In the lab, PtIn2 (Fm-3m) shows a density of 10.94 g/cm³ (damiaoite, given as specific gravity). When PtIn2 in Fm-3m is calculated with PBEsol (remark: doubtful), the mass density is 10.96 g cm⁻³. When PbGeSiN4 in Pm is calculated with PBE, the mass density is 6.310 g cm⁻³, the mean nearest-neighbour (NN) spacing is 1.838 Å, the a-axis length is 8.170 Å, the b-axis length is 3.179 Å, the unit-cell parameter c is 8.234 Å and the conventional-cell β is 116.4 degrees. We ran PBEsol on ordered Cd0.5Mg0.5S0.5Se0.5 in P3m1 and found that its mass density is 4.058 g cm⁻³, its mean nearest-neighbour (NN) spacing is 2.522 Å, its a-axis length is 4.162 Å, its unit-cell parameter c is 6.758 Å and its mean bond length between the Mg site and its 4 nearest neighbours is 2.512 Å. In the lab, BP (F-43m) shows a density of 2.9 g/cm³ and a = 4.54 Å (cubic). We ran PBE on zinc blende boron monophosphide and found that its mass density is 2.944 g cm⁻³, its mean nearest-neighbour (NN) spacing is 1.971 Å, its a-axis length is 4.551 Å and its mean bond length between the B site and its 4 nearest neighbours is 1.971 Å. When ordered Hg0.25Cd0.75S0.75Te0.25 in Cm is calculated with PBEsol, the mass density is 5.874 g cm⁻³, the mean nearest-neighbour (NN) spacing is 2.563 Å, the a-axis length is 15.68 Å, the b-axis length is 4.247 Å, the unit-cell parameter c is 7.306 Å and the conventional-cell β is 117.7 degrees. We ran PBE on In2GaAlSe6 in R3 and found that its mass density is 5.511 g cm⁻³, its mean nearest-neighbour (NN) spacing is 2.611 Å, its a-axis length is 6.747 Å, its unit-cell parameter c is 18.35 Å and its mean bond length between the Se site and its 4 nearest neighbours is 2.712 Å. Measurements on InAs (P63mc) find a = 4.274 Å (wurtzite). Measurements on InAs (F-43m) find a density of 5.66 g/cm³ (given as specific gravity). When 2H-indium monoarsenide is calculated with PBE, the mass density is 5.344 g cm⁻³, the mean nearest-neighbour (NN) spacing is 2.673 Å, the a-axis length is 4.360 Å, the unit-cell parameter c is 7.163 Å and the mean bond length between the As site and its 4 nearest neighbours is 2.675 Å. When SnSiO4 in P-421m is calculated with PBE, the mass density is 5.722 g cm⁻³, the mean nearest-neighbour (NN) spacing is 1.847 Å, the a-axis length is 4.525 Å, the unit-cell parameter c is 5.975 Å and the mean bond length between the Si site and its 6 nearest neighbours is 1.840 Å. When TaSi5C6 in R3 is calculated with PBE, the mass density is 4.918 g cm⁻³, the mean nearest-neighbour (NN) spacing is 1.903 Å, the a-axis length is 5.519 Å, the unit-cell parameter c is 15.11 Å and the mean bond length between the Ta site and its 4 nearest neighbours is 2.100 Å. When SnWTe4 in P-6m2 is calculated with rev-vdW-DF2, the mass density is 7.957 g cm⁻³, the mean nearest-neighbour (NN) spacing is 2.921 Å, the a-axis length is 3.621 Å, the unit-cell parameter c is 14.94 Å and the mean bond length between the Sn site and its 6 nearest neighbours is 3.086 Å. In experiments on MgH2 (tetragonal, P42/mnm), the density is 1.45 g/cm³ (298 K). When magnesium dihydride (MgH2) in Fm-3m is calculated with r²SCAN, the mass density is 1.670 g cm⁻³, the mean nearest-neighbour (NN) spacing is 2.041 Å, the a-axis length is 4.713 Å and the shortest Mg–X distance (X any atom) is 2.041 Å. Experimentally, GaSb (F-43m) has a density of 5.61 g/cm³ (300 K) and a = 6.096 Å (zincblende, 298 K). When zinc-blende GaSb in F-43m is calculated with PBEsol, the mass density is 5.571 g cm⁻³, the mean nearest-neighbour (NN) spacing is 2.647 Å, the a-axis length is 6.112 Å and the mean bond length between the Sb site and its 4 nearest neighbours is 2.647 Å. We ran PBEsol on KTlCl2 in P-3m1 and found that its mass density is 4.221 g cm⁻³, its mean nearest-neighbour (NN) spacing is 3.127 Å, its a-axis length is 4.322 Å, its unit-cell parameter c is 7.644 Å and its mean bond length between the Cl site and its 6 nearest neighbours is 3.143 Å. We ran PBEsol on FeCoPt2 in Fm-3m (remark: not the ground state) and found that its mass density is 15.73 g cm⁻³, its mean nearest-neighbour (NN) spacing is 2.587 Å, its a-axis length is 5.974 Å and its mean bond length between the Pt site and its 8 nearest neighbours is 2.587 Å. We ran PBEsol on Cs2SnPbCl6 in P4/mmm and found that its mass density is 3.875 g cm⁻³, its mean nearest-neighbour (NN) spacing is 2.996 Å, its a-axis length is 5.562 Å, its unit-cell parameter c is 11.14 Å and its mean bond length between the Pb site and its 6 nearest neighbours is 2.795 Å. When Au (fc cubic, Fm-3m) is measured, the density is 19.3 g/cm³ (293 K). We ran PBE on body-centered cubic gold and found that its mass density is 18.13 g cm⁻³, its mean nearest-neighbour (NN) spacing is 2.861 Å, its a-axis length is 3.304 Å and its shortest Au–X distance (X any atom) is 2.861 Å. We ran PBEsol on LuAgSb4O12 in P-1 and found that its mass density is 6.463 g cm⁻³, its mean nearest-neighbour (NN) spacing is 1.976 Å, its a-axis length is 5.403 Å, its b-axis length is 6.765 Å, its unit-cell parameter c is 7.758 Å and its mean bond length between the Sb site and its 5 nearest neighbours is 1.996 Å. When GeSc2Se2Te2 in I-4m2 is calculated with r²SCAN, the mass density is 5.139 g cm⁻³, the mean nearest-neighbour (NN) spacing is 2.798 Å, the a-axis length is 5.667 Å, the unit-cell parameter c is 11.59 Å and the mean bond length between the Sc site and its 6 nearest neighbours is 2.823 Å. When KInS2 (R-3m) is measured, a = 3.875, c = 21.794 Å (α-NaFeO2 type, 298 K). We ran r²SCAN on KInS2 in R-3m and found that its mass density is 3.771 g cm⁻³, its mean nearest-neighbour (NN) spacing is 2.789 Å, its a-axis length is 3.901 Å, its unit-cell parameter c is 21.86 Å and its mean bond length between the K site and its 6 nearest neighbours is 3.159 Å. We ran PBEsol on MgCuO2 in P3m1 and found that its mass density is 4.317 g cm⁻³, its mean nearest-neighbour (NN) spacing is 1.948 Å, its a-axis length is 3.237 Å and its mean bond length between the Cu site and its 4 nearest neighbours is 1.955 Å. When Zr3Cu4Si2 (P-62m) is measured, a = 6.372, c = 3.98 Å (diffraction). When Zr3Cu4Si2 in P-62m is calculated with PBEsol, the mass density is 7.129 g cm⁻³, the mean nearest-neighbour (NN) spacing is 2.490 Å, the a-axis length is 6.300 Å, the unit-cell parameter c is 3.957 Å and the mean bond length between the Si site and its 9 nearest neighbours is 2.638 Å. We ran PBEsol on Na2NbOsO6 in R-3 and found that its mass density is 6.094 g cm⁻³, its mean nearest-neighbour (NN) spacing is 2.047 Å, its a-axis length is 5.467 Å, its unit-cell parameter c is 13.43 Å and its mean bond length between the Na site and its 3 nearest neighbours is 2.515 Å. We ran PBEsol on PdCo3 in R-3m and found that its mass density is 10.11 g cm⁻³, its mean nearest-neighbour (NN) spacing is 2.460 Å, its a-axis length is 2.560 Å, its unit-cell parameter c is 24.58 Å and its mean bond length between the Co site and its 12 nearest neighbours is 2.527 Å. We ran PBEsol on Co3Cu4Al5 in Cmm2 and found that its mass density is 6.127 g cm⁻³, its mean nearest-neighbour (NN) spacing is 2.342 Å, its a-axis length is 4.589 Å, its b-axis length is 8.242 Å, its unit-cell parameter c is 8.110 Å and its first-shell ⟨d⟩ at the Co site is 2.758 Å. When CoNiAl2 in R3m is calculated with PBEsol, the mass density is 5.677 g cm⁻³, the a-axis length is 2.689 Å, the unit-cell parameter c is 24.04 Å and the mean bond length between the Ni site and its 12 nearest neighbours is 2.568 Å. Measurements on ErGa2 (P6/mmm) find a = 4.23, c = 4 Å (diffraction). When ErGa2 in P6/mmm is calculated with PBEsol, the mass density is 8.735 g cm⁻³, the mean nearest-neighbour (NN) spacing is 2.705 Å, the a-axis length is 4.362 Å, the unit-cell parameter c is 3.538 Å and the mean bond length between the Er site and its 12 nearest neighbours is 3.078 Å. We ran PBE on Sn3PbTe4 in Pm-3m and found that its mass density is 6.635 g cm⁻³, its mean nearest-neighbour (NN) spacing is 3.226 Å, its a-axis length is 6.453 Å and its mean bond length between the Pb site and its 6 nearest neighbours is 3.226 Å. When NbVO4 in I-4m2 is calculated with PBE, the mass density is 4.645 g cm⁻³, the mean nearest-neighbour (NN) spacing is 1.987 Å, the a-axis length is 3.884 Å, the unit-cell parameter c is 9.850 Å and the mean bond length between the V site and its 6 nearest neighbours is 2.020 Å. As measured, Li2O (Fm-3m) has a density of 2.013 g/cm³ (given as specific gravity) and a = 4.611 Å (anti-fluorite, 298 K). When antifluorite dilithium oxide is calculated with PBE, the mass density is 2.004 g cm⁻³, the mean nearest-neighbour (NN) spacing is 2.003 Å, the a-axis length is 4.627 Å and the mean bond length between the O site and its 8 nearest neighbours is 2.003 Å. We ran PBE+D3(BJ) on CuTa2P3F3 in Cm and found that its mass density is 6.522 g cm⁻³, its mean nearest-neighbour (NN) spacing is 2.156 Å, its a-axis length is 13.33 Å, its b-axis length is 2.736 Å, its unit-cell parameter c is 8.738 Å and its conventional-cell β is 113.2 degrees. When Nb2TiTaO8 in Pmmm is calculated with PBEsol, the mass density is 6.580 g cm⁻³, the mean nearest-neighbour (NN) spacing is 1.998 Å, the a-axis length is 2.933 Å, the b-axis length is 6.800 Å, the unit-cell parameter c is 6.865 Å and the mean bond length between the Ta site and its 6 nearest neighbours is 2.006 Å. As measured, Nb (Im-3m) has a density of 8.6 g/cm³ (wire) and a = 3.3 Å (293 K, X-ray diffraction). When columbium (Nb) in Im-3m is calculated with r²SCAN, the mass density is 8.596 g cm⁻³, the mean nearest-neighbour (NN) spacing is 2.857 Å, the a-axis length is 3.299 Å and the mean bond length between the Nb site and its 8 nearest neighbours is 2.857 Å.